Within GGA-PBE, SrCu2O2 (I41/amd) (-0.8% biaxial strain in the (001) plane) (remark: without LO-TO splitting) is found to have a highest zone-center phonon frequency of 580 cm-1.
C (Fd-3m, cubic) (+0.75% (111) biaxial strain) was studied in GGA-PBE (remark: without LO-TO splitting), where its highest zone-center phonon frequency equals 1288 cm-1. Measurements on unstrained C (diamond, Fd-3m) find a highest zone-centre phonon of 1331 cm⁻¹ (Raman).
rock-salt VC (Fm-3m, cubic) (under an applied pressure of 12 GPa) was studied in MACE-MPA-0 (machine-learned potential) (remark: without LO-TO splitting), where its highest zone-center phonon frequency equals 507 cm-1.
Within r²SCAN, TiGeO4 (F-43m, cubic) (lattice parameters set to SiGeO4 values) (remark: without LO-TO splitting) is found to have a highest zone-center phonon frequency of 1360 cm-1.
WMoCo6 (P4/mmm) was studied in SevenNet-0 (machine-learned potential) (remark: without LO-TO splitting), where its highest zone-center phonon frequency equals 262 cm-1.
Bi2Pd2Ba (P4/mmm, tetragonal) was studied in PET-OMat-S (machine-learned potential) (remark: without LO-TO splitting), where its highest zone-center phonon frequency equals 153 cm-1.
Within GGA-PBE, ZnMg2O3 (P-3m1, trigonal) (-3.6% [0001] uniaxial strain) (remark: without LO-TO splitting) is found to have a highest zone-center phonon frequency of 610 cm-1.
Within SevenNet-0 (machine-learned potential), WS3 (Pm-3m, cubic) (+1.5% (001) biaxial strain) (remark: without LO-TO splitting) is found to have a highest zone-center phonon frequency of 282 cm-1.
Within PBE+D4, ordered In0.5Al0.5Sb (P-4m2, tetragonal) (under uniaxial strain of +2.4% in the [001] direction, other dimensions fixed) (remark: without LO-TO splitting) is found to have a highest zone-center phonon frequency of 306 cm-1.
Within LDA, Mg2Sr (P6_3/mmc, hexagonal) (remark: without LO-TO splitting) is found to have a highest zone-center phonon frequency of 250 cm-1.
Within PET-OMAD-S (machine-learned potential), InCu3O2 (R-3m) (remark: without LO-TO splitting) is found to have a highest zone-center phonon frequency of 598 cm-1.
Ga2BaH2 (P-3m1, trigonal) (+3% [0001] uniaxial strain) was studied in GGA-PBEsol (remark: without LO-TO splitting), where its highest zone-center phonon frequency equals 1400 cm-1.
GaCaGeH (P3m1, trigonal) (+1% (0001) biaxial strain) was studied in PET-OMAD-S (machine-learned potential) (remark: without LO-TO splitting), where its highest zone-center phonon frequency equals 1185 cm-1.
wurtzite CuH was studied in LDA (remark: without LO-TO splitting), where its highest zone-center phonon frequency equals 1235 cm-1.
Within LDA, InGaSSe (P3m1) (remark: without LO-TO splitting) is found to have a highest zone-center phonon frequency of 315 cm-1.
Within LDA, LaAsO4 (I4_1/amd, tetragonal) (under an applied pressure of 16 GPa) (remark: without LO-TO splitting) is found to have a highest zone-center phonon frequency of 938 cm-1.
Within r²SCAN, GaAl3N4 (Pm) (+2% biaxial strain in the (010) plane, other dimensions held) (remark: without LO-TO splitting) is found to have a highest zone-center phonon frequency of 717 cm-1.
wurtzite ZnS was studied in r²SCAN (remark: without LO-TO splitting), where its highest zone-center phonon frequency equals 340 cm-1. Experiment gives ZnS (F-43m) a highest zone-centre phonon of 277 cm⁻¹ (Raman scattering at room temperature).
SnSi2Ge3 (P3m1, trigonal) (+0.5% [0001] uniaxial strain) was studied in SevenNet-l3i5 (machine-learned potential) (remark: without LO-TO splitting), where its highest zone-center phonon frequency equals 332 cm-1.
Within vdW-DF-C09, InAgCu2 (F-43m, cubic) (remark: without LO-TO splitting) is found to have a highest zone-center phonon frequency of 192 cm-1.
Within PBE+D3(BJ), ordered InSe0.5S0.5 (P-6m2, hexagonal) (remark: without LO-TO splitting) is found to have a highest zone-center phonon frequency of 272 cm-1.
scheelite-type TcKO4 (I4_1/a, tetragonal) was studied in r²SCAN (remark: without LO-TO splitting), where its highest zone-center phonon frequency equals 950 cm-1.
Ge3Si (C2/m) (-1% biaxial strain in the (001) plane) was studied in PET-MAD-S 1.6 (machine-learned potential) (remark: without LO-TO splitting), where its highest zone-center phonon frequency equals 473 cm-1.
Within rigid-ion Morse (force field), Ti2CaBaO6 (P4/mmm, tetragonal) (+1% (001) biaxial strain) (remark: without LO-TO splitting) is found to have a highest zone-center phonon frequency of 768 cm-1.